First-principles data

- zinc blende magnesium selenide [F-43m, cubic], +1.12% shear strain between [001] and [110]: PBEsol effective mass of electrons 0.18 m_e
- RbAlBiH [P3m1, trigonal]: PBEsol C13 11.53 GPa, C33 27.13 GPa, C44 13.71 GPa, Hill-averaged Poisson ratio 0.242, polycrystalline longitudinal elastic wave velocity v_l 3.011 km s⁻¹, shear sound speed (polycrystalline) 1.757 km s⁻¹
- Ta3Ni4 [I4/mmm], +2% uniaxial strain along [100]: LDA (VWN) density of states N(E) averaged over approximately E_F ± 0.2 eV 0.537 states/eV per atom
- B8P6SbAs [Amm2], -1.2% uniaxial strain along [001]: r²SCAN hole effective mass m_h* harmonically averaged over directions 0.275 m_e, E_strain 1.745 meV atom⁻¹, uniaxial stress (+ tensile, − compressive) -3.583 GPa
- UMn2Ge2 [I4/mmm, tetragonal]: MS0 calculated band-gap energy 0.00 eV; vs lab value: band gap 0 eV (ThCr2Si2 type, a metal, no gap)
- Y2ReRu2 [Immm]: LDA calculated band-gap energy 0.00 eV
- AgCu2GaTe4 [I-42m, tetragonal], +2% biaxial strain in the (001) plane, other dimensions held: HSE06 density of states N(E) averaged over approximately E_F ± 0.2 eV 0.542 states/eV per atom
- CuSO4 [C2/c]: r²SCAN highest spin moment of any atom 0.692 μ_B, median of the optical transition energies 10.10 eV; vs lab value: CuSO4 (Pnma): ordered moment 1 μB (powder, for Cu, neutron diffraction)
- IrMn3Ag2 [Pm, monoclinic], -3% biaxial strain in the (001) plane: LDA density of states N(E) averaged over approximately E_F ± 0.2 eV 0.708 states/eV per atom, spin polarization P close to the Fermi level -1.75 %, highest spin moment of any atom 3.320 μ_B
- Co3Pd [Imm2, orthorhombic]: MACE-MPA-0 (machine-learned potential) enthalpy of formation 0.08 eV atom⁻¹
- Ba5ZnCd5 [Amm2, orthorhombic]: HSE06 density of states N(E) averaged over approximately E_F ± 0.4 eV 0.792 states/eV per atom
- SrWO4 [P2/c], +3% uniaxial strain along [001]: PBEsol (remark: doubtful) effective mass of electrons 2.54 m_e
- Fe6GaSi [P-6m2, hexagonal]: PBEsol+DMFT largest screened d-shell local moment in the paramagnetic phase 1.262 μ_B, max. instantaneous d moment 2.087 μ_B, ratio of the quasiparticle effective mass to the band mass 3.147
- C7H5Br2NO2 [P-1, triclinic], at 3 GPa: HSE06+D3 a 4.125 angstrom, b 8.392 angstrom, length of lattice vector c 11.17 angstrom, ρ 2.708 g cm⁻³, mean nearest-neighbour distance 1.233 angstrom, shortest bond length from N to its first coordination sphere 1.277 angstrom; vs lab value: C7H5Br2NO2 (P-1): a = 4.259, b = 8.674, c = 12.083 Å (single crystal, 293 K, single-crystal X-ray diffraction, on the paper's own axes)
- Li2HgSiSe3Te [P1, triclinic], P1 order with 50% unlike pairs: PBEsol effective mass of electrons 0.15 m_e
- RbCaVI2Cl4 [C2, monoclinic], spins alternating (001) planes: r²SCAN highest spin moment of any atom 1.886 μ_B
- Sr4Se3 [R-3m, rhombohedral]: PET-OMat-S (machine-learned potential) modulus of rigidity (Hill average) 14.34 GPa, Hill-averaged Young's modulus 36.31 GPa, Hill-averaged Poisson ratio 0.267, polycrystalline longitudinal elastic wave velocity v_l 3.379 km s⁻¹, shear sound speed (polycrystalline) 1.907 km s⁻¹, Debye temperature from elastic constants 192.4 K
- Hg2PoTe [P4/mmm, tetragonal], +1% uniaxial strain along [110]: r²SCAN mean atomic volume 29.5 A^3/atom
- Nb2Rh2GaBi [I-42d, tetragonal]: MACE-MPA-0 (machine-learned potential) C44 65.40 GPa, Hill-averaged Poisson ratio 0.331, polycrystalline longitudinal elastic wave velocity v_l 4.918 km s⁻¹, shear sound speed (polycrystalline) 2.473 km s⁻¹, Debye temperature from elastic constants 305.9 K
- InAlB2N4 [I-42m, tetragonal]: TASK calculated band-gap energy 3.87 eV
- MnCoAl [I4mm, tetragonal]: HSE06 magnetic moment 1.74 μB/atom
- TaMo3 [Immm, orthorhombic]: PET-OMat-S (machine-learned potential) enthalpy of formation -0.12 eV atom⁻¹
- InTe [Fm-3m], -2% uniaxial strain along [110]: HSE03 density of states N(E) averaged over approximately E_F ± 0.2 eV 0.449 states/eV per atom, Fermi-surface average of v_F 10.11 10⁵ m/s
- LiNb3O8 [P21/c]: optB88-vdW (remark: doubtful: it includes the strain energy of another functional's geometry) enthalpy of formation -2.96 eV atom⁻¹
- Pb2Zn3S4Se [R3m, rhombohedral]: r²SCAN enthalpy of formation -0.70 eV atom⁻¹
- Cd2LaPt [Cmcm, orthorhombic]: optB88-vdW (remark: doubtful: it includes the strain energy of another functional's geometry) enthalpy of formation -0.67 eV atom⁻¹
- hafnium monosilicide (HfSi) [Fm-3m, cubic]: MS-PBEl density of states N(E) averaged over approximately E_F ± 0.2 eV 0.274 states/eV per atom, Fermi-surface average of v_F 4.469 10⁵ m/s, energy per atom referenced to the Pnma structure 295.1 meV atom⁻¹
- CsRbAgSb [P21/m, monoclinic]: MACE-MPA-0 (machine-learned potential) modulus of rigidity (Hill average) 6.65 GPa, Hill-averaged Young's modulus 17.36 GPa, Hill-averaged Poisson ratio 0.304, polycrystalline longitudinal elastic wave velocity v_l 2.280 km s⁻¹, shear sound speed (polycrystalline) 1.209 km s⁻¹, Debye temperature from elastic constants 116.8 K
- Hf4Si2GeZn [P-6m2, hexagonal]: PET-MAD-S 1.6 (machine-learned potential) enthalpy of formation -0.41 eV atom⁻¹
- Sr2Al2O5 [P4/mmm, tetragonal]: RPA@r2SCAN enthalpy of formation -3.25 eV atom⁻¹
- Ni2CuSn [Fm-3m, cubic]: HSEsol density of states N(E) averaged over approximately E_F ± 0.2 eV 0.358 states/eV per atom, Fermi-surface average of v_F 9.391 10⁵ m/s
- In2CrO6 [I-42m, tetragonal]: r²SCAN effective mass of electrons 1.16 m_e